hexagonal RhCo4Ag (P-6), (10-10)-plane biaxial strain: +3% / GGA-PBEsol / theoretical band gap: 0.00 eV
trigonal Ge2SbGaTe5 (P3m1), at a pressure of 3 GPa / rSCAN / theoretical band gap: 0.00 eV
monoclinic Pd2HgAg (C2/m), (010)-plane biaxial strain: -1% / GGA-PBEsol / theoretical band gap: 0.00 eV
monoclinic Ge2Si (C2/m), +1% (001) biaxial strain, out-of-plane dimension fixed / GGA-PBEsol / theoretical band gap: 0.33 eV
tetragonal Hf2SnSiO8 (I-4m2), (001)-plane biaxial strain: +3% / LDA / theoretical band gap: 3.30 eV
GaScN2 (P3m1) / HSE / theoretical band gap: 3.39 eV
trigonal Sn2Ge3Si3 (P3m1) / B3PW91 / theoretical band gap: 0.00 eV
RuV2NbO8 (C2/m) / vdW-DF-C09 / theoretical band gap: 0.00 eV
beta-Si3N4 (P6_3/m) / MS2 / theoretical band gap: 4.80 eV; vs experimental value: Si3N4 (c (cubic), Fd-3m): band gap = 4.8 eV
fluorite-type AuAl2, at a pressure of 16 GPa / MS2 / theoretical band gap: 0.00 eV; vs experimental value: AuAl2 (Fm-3m) at ambient pressure: band gap = 0 eV (a metal, no gap)
InGaN2 (Cm) / revPBE / theoretical band gap: 0.57 eV; vs experimental value: In0.5Ga0.5N (alloy, wurtzite, P63mc): band gap = 1.75 eV (film, 295 K, optical absorption)
orthorhombic SrCuOS (Pmmm), keeping the CaCuOS lattice / GGA-PBEsol / theoretical band gap: 0.00 eV
orthorhombic PbF2, (010)-plane biaxial strain: +0.5% / GGA-PBEsol / theoretical band gap: 4.24 eV; vs experimental value: unstrained PbF2 (cubic, Fm-3m): band gap = 5.0 eV
AlGa2N3 (P3m1) / r2SCAN+D3(BJ) / theoretical band gap: 2.42 eV; vs experimental value: AlGa2N3 (alloy, P63mc): band gap = 4.09 eV (film, photoluminescence peak)
trigonal BaSrSi4 (P-3m1) / LDA (VWN) / theoretical band gap: 0.00 eV
tetragonal Ga2AlSb3 (I-4m2) / GLLB-SC / theoretical band gap: 0.85 eV